{"compound": "CuSe", "space_group": "P4/nmm", "system": "+1.6% biaxial strain in the (001) plane", "method": "PBE+D3(BJ)", "strain normal to the (001) plane [%]": -1.414}
{"compound": "PtFeMn", "space_group": "Cm", "method": "PBE", "calculated band gap [eV]": 0.00}
{"compound": "LaGdP10", "space_group": "P2_1/m", "method": "PBE+U", "net magnetic moment [μB/atom]": 0.58}
{"compound": "Co2Mn", "space_group": "P-3m1", "method": "MEAM (force field)", "remark": "without LO-TO splitting", "highest zone-center phonon frequency [cm-1]": 237}
{"compound": "Sn2Pd2TiZr", "space_group": "P-4m2", "system": "at 2 GPa", "method": "HSE06", "calculated smallest direct gap [eV]": 0.782}
{"compound": "BiTl3Cl6", "space_group": "Fm-3m", "method": "MACE-MPA-0+D3(BJ) (machine-learned potential)", "volume [Å³/atom]": 36.5}
{"compound": "TiTaO4", "space_group": "R-3m", "method": "PBEsol", "volume [Å³/atom]": 9.8}
{"compound": "TiO2-II", "space_group": "Pbcn", "system": "-0.5% uniaxial strain along [001]", "experiment": "TiO2 (Pbcn): a = 4.531, b = 5.501, c = 4.906 Å (powder, on the paper's own axes); unstrained TiO2 (TiO2 II (α-PbO2 type), Pbcn): density 4.329 g/cm³", "method": "PBEsol", "lattice constant a [Å]": 4.547, "lattice constant b [Å]": 5.502, "lattice constant c [Å]": 4.855, "density [g/cm³]": 4.368, "mean distance to the nearest neighbour [Å]": 1.866, "shortest distance from Ti to its first shell of neighbours [Å]": 1.866}
{"compound": "Ge2AlTaO6", "space_group": "Fm-3m", "method": "PBEsol", "formation energy [eV/atom]": -2.03}
{"compound": "VTaK2O6", "space_group": "Fm-3m", "system": "on the lattice of K2TaNbO6", "method": "PBEsol", "mean distance to the nearest neighbour [Å]": 2.131, "mean distance from the V site to its 6 nearest neighbours [Å]": 1.947}
{"compound": "Sn2ZnCdO6", "space_group": "R3", "method": "PBEsol", "lattice constant a [Å]": 5.409, "lattice constant c [Å]": 14.39, "density [g/cm³]": 6.987, "mean distance to the nearest neighbour [Å]": 2.062}
{"compound": "monoclinic HfO2", "system": "+1.8% shear strain between [001] and [010]", "experiment": "unstrained HfO2 (monoclinic, P21/c): band gap 5.8 eV", "method": "optB88-vdW", "calculated band gap [eV]": 4.08}
{"compound": "cubic AlLaO3", "system": "+2.25% shear strain between [001] and [110]", "method": "WC", "hole mass (harmonic mean over directions) [m_e]": 0.913, "energy relative to the unstrained cell [meV/atom]": 2.799, "shear stress [GPa]": 3.680}
{"compound": "ordered Si0.5Sn0.5", "space_group": "Cm", "system": "-0.75% uniaxial strain along [010]", "method": "GFN1-xTB (tight binding)", "volume [Å³/atom]": 26.7}
{"compound": "GeSiCSn", "space_group": "P3m1", "system": "at 3 GPa", "method": "rev-vdW-DF2", "calculated band gap [eV]": 0.00}
{"compound": "NbYO4", "space_group": "P-4m2", "system": "at 12 GPa", "experiment": "NbYO4 (monoclinic fergusonite, C2/c) at ambient pressure: band gap 4.55 eV (powder, UV-vis diffuse reflectance)", "method": "PBEsol", "calculated smallest direct gap [eV]": 2.135}